HgGa4As4Se [R3m]
functional: r²SCAN-L
mh* (harmonic average over directions): 0.074 m0

orthorhombic NaO [Cmce]
functional: WC
mh* (harmonic average over directions): 2.889 m0

hafnon (HfSiO₄), -1% equibiaxial strain in (001)
functional: HSE06
strain perpendicular to the (001) plane: 0.642 %

C54 RuAl₂, ε_[010] = +1.2%, uniaxial
functional: PBEsol
remark: doubtful: the gap is so narrow that the bands may be crossed or inverted
calculated bandgap: 0.08 eV
expt.: unstrained RuAl2 (Fddd): band gap 0.3 eV (polycrystal, 95% dense, Arrhenius fit of resistivity above 500 K)

trigonal V₂C [P-3m1]
functional: r2SCAN
E_f: -0.60 eV atom⁻¹
expt.: V2C (phase not stated): formation enthalpy -147.28 kJ/mol (298 K)

rhombohedral CaMgC₂N₄ [R-3m]
functional: PBEsol
calculated density: 2.392 g/cc
avg. NN distance rNN: 1.506 Å
length of lattice vector a: 3.452 Å
unit cell dimension c: 29.15 Å
mean Ca-site bond distance (CN = 6): 2.384 Å

rhombohedral SrGe₂P₂ [R-3m], ε_[0001] = -1.5%, uniaxial
functional: r²SCAN+rVV10
D(E) averaged from about 0.2 eV below to about 0.2 eV above EF: 0.043 states/eV per atom
strain energy: 1.302 meV atom⁻¹
axial stress under uniaxial loading (tensile positive): -1.173 GPa

orthorhombic CdHg₄Se₃STe [C222₁]
functional: r2SCAN
average volume per atom: 29.8 Å³/atom

orthorhombic GeH₃Cl [Cmc2₁], at a pressure of 1 GPa
functional: HSE06+D3
calculated minimum direct energy gap: 6.180 eV

TlSnSbBr6 [P312]
functional: rSCAN
E_f: -0.90 eV atom⁻¹

rhombohedral In₅B₂N₅P₂ [R3m]
functional: vdW-DF-cx
D(E) averaged from about 0.4 eV below to about 0.4 eV above EF: 0.235 states/eV per atom

monoclinic HgPbZn₂Te₄ [C2/m]
functional: PET-OMAD-S (machine-learned potential)
min. optical phonon freq. at Γ (imag. as negative): 34.76 cm⁻¹

orthorhombic Ag₄Co [Ibam]
functional: PBEsol
remark: doubtful
magnetic moment: 0.32 μ_B/atom

cubic TiMnCoGa [F-43m], -2.4% equibiaxial strain in (001)
functional: LDA
average volume per atom: 11.5 Å³/atom

monoclinic PtPd₃Ge₄ [Pm], [100], [010] shear strain component = +2.25%
functional: PBEsol
calculated bandgap: 0.00 eV

V8Ta [I4/mmm], +1.5% biaxial strain in the (001) plane
functional: MACE-MPA-0 (machine-learned potential)
average volume per atom: 14.1 Å³/atom

monoclinic Ti₂SnS₄Te₂ [Cm]
functional: MN15-L
D(E) averaged from about 0.2 eV below to about 0.2 eV above EF: 0.223 states/eV per atom

rhombohedral Cd₅Hg₂S₇ [R3m]
functional: Stillinger-Weber (force field)
remark: without LO-TO splitting
highest Γ-point phonon frequency: 380 cm⁻¹

trigonal Pb₂Ge₃C [P3m1]
functional: PBEsol
E_f: 0.60 eV atom⁻¹

Fe2B [I4/mcm], at 4.5 GPa
functional: rSCAN
magnetic moment: 1.54 μ_B/atom
expt.: Fe2B (I4/mcm): net moment 1.27 μB/atom (at a low temperature, by magnetometry, on a single crystal)

hexagonal WN [P6₃mc], +0.8% equibiaxial strain in (0001)
functional: PBEsol
D(E) averaged from about 0.4 eV below to about 0.4 eV above EF: 0.387 states/eV per atom
mean in-plane stress (negative in compression): 4.620 GPa

rhombohedral MgCdC₂N₄ [R-3m]
functional: mBEEF
average volume per atom: 12.3 Å³/atom

tetragonal Rb₂CuCl₃ [I4/mmm]
functional: HSEsol
calculated bandgap: 3.03 eV

rhombohedral Mn₃GaVSe₈ [R3m]
functional: HSE06
remark: doubtful
maximum site-projected spin moment: 3.502 μ_B

Lu3O8 [P-62m]
functional: r2SCAN
remark: without LO-TO splitting
highest Γ-point phonon frequency: 509 cm⁻¹

SnReS4 [C2/m], at 4 GPa
functional: LDA
D(E) averaged from about 0.2 eV below to about 0.2 eV above EF: 0.613 states/eV per atom
maximum site-projected spin moment: 0.000 μ_B

orthorhombic Mo₃PtB₄ [Pmmm], +1.5% strain along the [100] axis, no transverse cell relaxation
functional: PBEsol
reflectance at 589 nm: 58.56 %
refractive index at 589 nm: 3.123
imaginary part of the refractive index at 589 nm: 3.626
refractive index at 193 nm: 1.947
imaginary part of the refractive index at 193 nm: 2.150

cubic LuN₂ [Fm-3m], at the lattice parameters of NpN₂
functional: r2SCAN
D(E) averaged from about 0.2 eV below to about 0.2 eV above EF: 1.194 states/eV per atom
average electron speed at the Fermi level: 3.677 10⁵ m/s
C12: 316.3 GPa
C44: 55.61 GPa

tetragonal Fe₂SnSi [P4/mmm]
functional: WC
remark: doubtful: it includes the strain energy of another functional's geometry
E_f: -0.10 eV atom⁻¹

hexagonal Zr₃ReAl₃Si₂ [P-62m]
functional: SevenNet-l3i5 (machine-learned potential)
E_f: -0.64 eV atom⁻¹

orthorhombic HfSnS₂Te₂ [Imma]
functional: rev-vdW-DF2
average volume per atom: 28.1 Å³/atom

rhombohedral Pb₄SnS₂Se₃ [R-3m]
functional: BEEF-vdW
remark: doubtful: it includes the strain energy of another functional's geometry
E_f: -0.57 eV atom⁻¹